First-principles data

* VIn3O6 (R-3, #148): r2SCAN+U computed min. direct gap 0.74 eV
* Ba3OTe2 (P4/nmm, #129): DFT-HSE06 computed min. direct gap 1.36 eV
* La2MgGeO6 (P21/c): DFT-HSE06 computed min. direct gap 6.09 eV, bandgap calculated with spin–orbit coupling (SOC) 5.92 eV, calculated density 6.67 g/cm3, energy relative to the most stable decomposition products 2 meV atom⁻¹
* CdSnAsP (I212121): DFT-HSE06 computed min. direct gap 0.69 eV, bandgap calculated with spin–orbit coupling (SOC) 0.63 eV
* chalcopyrite GaAgS2 (I-42d, #122): r2SCANh computed min. direct gap 2.26 eV, bandgap calculated with spin–orbit coupling (SOC) 2.25 eV, calculated density 4.67 g/cm3, energy relative to the most stable decomposition products -77 meV atom⁻¹ [observed: band gap 2.67 eV (powder, UV-visible diffuse reflectance), band gap 2.73 eV (chalcopyrite, 300 K), density 4.72 g/cm³ (chalcopyrite, X-ray)]
* Be4Te3Se (P-4m2): DFT-HSE06 computed min. direct gap 2.60 eV, calculated density 4.93 g/cm3, energy relative to the most stable decomposition products 28 meV atom⁻¹
* Al4SiO8 (P-1, #2): DFT-HSE06 computed min. direct gap 6.68 eV [observed: Al4SiO8 (mullite, Pbam): band gap 7.7 eV (single crystal, 2:1-mullite)]
* KSbP2Se6 (P2_1, #4): DFT-HSE06 computed min. direct gap 2.62 eV
* Tl2SnO3 (Pnma): r2SCANh computed min. direct gap 2.16 eV, calculated density 9.15 g/cm3, energy relative to the most stable decomposition products -24 meV atom⁻¹